PBEsol gives Al$_3$PtRu$_2$ (P4/mmm, #123) (remark: without LO-TO splitting) a highest Γ-point phonon frequency of 357 cm⁻¹.
SevenNet-l3i5 (machine-learned potential) gives CdCu$_2$S$_3$SeTi (P1, #1) (remark: without LO-TO splitting) a highest Γ-point phonon frequency of 381 cm⁻¹.
PET-OMat-S (machine-learned potential) gives CGeRu$_2$Tb (Cmcm, #63) (remark: without LO-TO splitting) a highest Γ-point phonon frequency of 900 cm⁻¹.
PET-OMat-S (machine-learned potential) predicts that Cu$_5$NiRh (Cm, #8) (remark: without LO-TO splitting) has a highest Γ-point phonon frequency of 257 cm⁻¹.
PET-OMAD-S (machine-learned potential) gives Ag2Tl (Cmcm) (remark: without LO-TO splitting) a highest Γ-point phonon frequency of 142 cm⁻¹.
PET-OMat-S (machine-learned potential) gives Hg$_5$SeSnTe$_5$ (Pm, #6) (remark: without LO-TO splitting) a highest Γ-point phonon frequency of 168 cm⁻¹.
r2SCAN predicts that HfInPd$_2$ (P4/mmm, #123) (-0.8% biaxial strain in the (001) plane) (remark: without LO-TO splitting) has a highest Γ-point phonon frequency of 162 cm⁻¹.
PBEsol predicts that hcp Ru (P63/mmc) (remark: without LO-TO splitting) has a highest Γ-point phonon frequency of 265 cm⁻¹.
SevenNet-0 (machine-learned potential) predicts that CuHfIn (P-62m, #189) (remark: doubtful: it relaxed to a cell whose proportions differ from the given one's by over 8%; without LO-TO splitting) has a highest Γ-point phonon frequency of 200 cm⁻¹.
HSE06 predicts that Ni$_2$PdSc$_3$ (P4/mmm, #123) (remark: without LO-TO splitting) has a highest Γ-point phonon frequency of 286 cm⁻¹.
PET-OMat-S (machine-learned potential) gives Ga2Al3As4Sb (Imm2) (remark: without LO-TO splitting) a highest Γ-point phonon frequency of 367 cm⁻¹.
PBEsol predicts that CrZn$_{12}$ (Im-3, #204) (remark: not the ground state; without LO-TO splitting) has a highest Γ-point phonon frequency of 255 cm⁻¹.
PET-OMat-S (machine-learned potential) gives AgAuIn$_2$Ni (P3m1, #156) (remark: without LO-TO splitting) a highest Γ-point phonon frequency of 192 cm⁻¹.
PET-OMat-S+D3(BJ) (machine-learned potential) gives C6H14O5 (C2) (at 6 GPa) (remark: without LO-TO splitting) a highest Γ-point phonon frequency of 3079 cm⁻¹.
rVV10 gives C$_{10}$H$_6$N$_4$O$_4$ (Fmmm, #69) (remark: without LO-TO splitting) a highest Γ-point phonon frequency of 3130 cm⁻¹.
MACE-MPA-0 (machine-learned potential) gives Ca2RuTaO6 (C2/m) (remark: without LO-TO splitting) a highest Γ-point phonon frequency of 757 cm⁻¹.
WC predicts that AuCl$_4$Ga (I-4, #82) (remark: without LO-TO splitting) has a highest Γ-point phonon frequency of 356 cm⁻¹.
SevenNet-l3i5 (machine-learned potential) gives FeY$_8$ (P-62m, #189) (remark: without LO-TO splitting) a highest Γ-point phonon frequency of 153 cm⁻¹.
PET-OMAD-S (machine-learned potential) gives AgCa$_2$ (Pnma, #62) (remark: without LO-TO splitting) a highest Γ-point phonon frequency of 166 cm⁻¹.
MACE-MPA-0+D3(BJ) (machine-learned potential) predicts that C28H18N2O2 (P21/c) (at 4.5 GPa) (remark: doubtful: it relaxed to a cell whose proportions differ from the given one's by over 8%; without LO-TO splitting) has a highest Γ-point phonon frequency of 3283 cm⁻¹. Experiment gives C28H18N2O2 (P21/c) at ambient pressure a highest zone-centre phonon of 3376 cm⁻¹ (powder, infrared absorption in KBr).
PBEsol gives Ti3Ir (Fm-3m) (remark: not the ground state; without LO-TO splitting) a highest Γ-point phonon frequency of 233 cm⁻¹.
SevenNet-l3i5 (machine-learned potential) gives TaPtSi (P-62m) (remark: without LO-TO splitting) a highest Γ-point phonon frequency of 427 cm⁻¹.
PBEsol gives Co$_5$MoTaW (Amm2, #38) (remark: without LO-TO splitting) a highest Γ-point phonon frequency of 277 cm⁻¹.
PBEsol predicts that AgAlInLiS$_4$ (I-4, #82) (remark: without LO-TO splitting) has a highest Γ-point phonon frequency of 426 cm⁻¹.